Calculated properties

When strontium magnesium copper arsenide (SrMgCuAs₂) (space group P3m1, no. 156) is calculated with MACE-MPA-0 (machine-learned potential), the elastic constant C44 is 28.55 GPa, the Poisson's ratio (Hill average) is 0.277, the longitudinal speed of sound in a polycrystal is 4.249 km/s, the transverse speed of sound in a polycrystal is 2.360 km/s and the elastic Debye temperature is 273.4 K.
We ran PBEsol+D3 on ordered ZnTe₀.₂₅Se₀.₇₅ (space group P4̄3m, no. 215) and found that its elastic constant C44 is 30.90 GPa, its Poisson's ratio (Hill average) is 0.353, its longitudinal speed of sound in a polycrystal is 4.229 km/s, its transverse speed of sound in a polycrystal is 2.015 km/s and its elastic Debye temperature is 235.2 K.
We ran PET-OMat-S (machine-learned potential) on intermetallic Fe₃Co₂Ni (space group P4/mmm, no. 123) and found that its elastic constant C44 is 105.4 GPa and its Poisson's ratio (Hill average) is 0.397.
We ran MACE-MPA-0 (machine-learned potential) on intermetallic FeAu₂Ni (space group P4/mmm, no. 123) (remark: not the ground state) and found that its elastic constant C44 is 81.38 GPa, its Poisson's ratio (Hill average) is 0.354, its longitudinal speed of sound in a polycrystal is 3.965 km/s, its transverse speed of sound in a polycrystal is 1.884 km/s and its elastic Debye temperature is 256.2 K.
We ran SevenNet-0 (machine-learned potential) on tantalum chromium nitride (TaCrN₂) (space group P6̄, no. 174) and found that its elastic constant C44 is 59.40 GPa.
When copper zinc tin sulphide (space group I4̄2m, no. 121) is calculated with PET-MAD-S 1.6 (machine-learned potential), the elastic constant C44 is 41.52 GPa.
We ran MACE-MPA-0+D3(BJ) (machine-learned potential) on InAlP2 (space group P-4m2) and found that its elastic constant C44 is 52.82 GPa.
We ran PET-OMat-S (machine-learned potential) on In₆NSb₅ (space group P4̄m2, no. 115) and found that its elastic constant C44 is 25.00 GPa, its Poisson's ratio (Hill average) is 0.308, its Vickers hardness (empirical estimate) is 2.797 GPa, its longitudinal speed of sound in a polycrystal is 3.438 km/s, its transverse speed of sound in a polycrystal is 1.812 km/s and its elastic Debye temperature is 189.6 K.
We ran rigid-ion Morse (force field) on Li2Ba2Mg2O5 (space group P-3m1) and found that its elastic constant C44 is 60.15 GPa.
When L12 InLa₃ (space group Pm3̄m, no. 221) is calculated with GGA-PBEsol, the elastic constant C44 is 26.78 GPa, the Poisson's ratio (Hill average) is 0.293, the longitudinal speed of sound in a polycrystal is 3.157 km/s, the transverse speed of sound in a polycrystal is 1.709 km/s and the elastic Debye temperature is 181.5 K.
We ran MACE-MPA-0 (machine-learned potential) on vanadium zirconium carbide (VZrC₂) (space group P4/mmm, no. 123) (keeping the HfZrC₂ lattice) and found that its elastic constant C44 is 111.4 GPa, its Poisson's ratio (Hill average) is 0.153, its longitudinal speed of sound in a polycrystal is 6.803 km/s, its transverse speed of sound in a polycrystal is 4.355 km/s and its elastic Debye temperature is 607.4 K.
When In₂NP (space group P4̄m2, no. 115) is calculated with MACE-MPA-0 (machine-learned potential), the elastic constant C44 is 33.63 GPa, the Poisson's ratio (Hill average) is 0.346, the Vickers hardness (empirical estimate) is 3.986 GPa, the longitudinal speed of sound in a polycrystal is 4.486 km/s, the transverse speed of sound in a polycrystal is 2.176 km/s and the elastic Debye temperature is 266.2 K.
We ran SevenNet-l3i5 (machine-learned potential) on intermetallic CoFePd₃Ni₃ (space group P4̄m2, no. 115) and found that its elastic constant C44 is 86.23 GPa, its Poisson's ratio (Hill average) is 0.305, its longitudinal speed of sound in a polycrystal is 4.559 km/s, its transverse speed of sound in a polycrystal is 2.413 km/s and its elastic Debye temperature is 343.0 K.
When InPS₄ (space group I4̄, no. 82) is calculated with PET-OMAD-S+D3(BJ) (machine-learned potential), the elastic constant C44 is 24.81 GPa, the Poisson's ratio (Hill average) is 0.253, the longitudinal speed of sound in a polycrystal is 4.063 km/s, the transverse speed of sound in a polycrystal is 2.337 km/s and the elastic Debye temperature is 275.4 K. Measurements on it find a C44 of 22.8 GPa (Brillouin scattering).
We ran RPBE on elemental iron (space group Fm3̄m, no. 225) (remark: doubtful) and found that its elastic constant C44 is 229.8 GPa, its Poisson's ratio (Hill average) is 0.241, its longitudinal speed of sound in a polycrystal is 7.450 km/s, its transverse speed of sound in a polycrystal is 4.354 km/s and its elastic Debye temperature is 654.5 K. As measured, Fe (Im-3m) has a longitudinal speed of sound of 5.95 km/s (polycrystal, 295 K) and a transverse speed of sound of 3230 m/s (from measured elastic properties). As measured, Fe (α (bcc), Im-3m) has a Debye temperature of 470 K (ferromagnetic). As measured, Fe (α, Im-3m) has a Poisson's ratio of 0.29 (298 K).
We ran Stillinger-Weber (force field) on Cd3ZnSe2Te2 (space group P3m1) and found that its elastic constant C44 is 21.98 GPa, its Poisson's ratio (Hill average) is 0.289, its longitudinal speed of sound in a polycrystal is 3.765 km/s, its transverse speed of sound in a polycrystal is 2.049 km/s and its elastic Debye temperature is 220.7 K.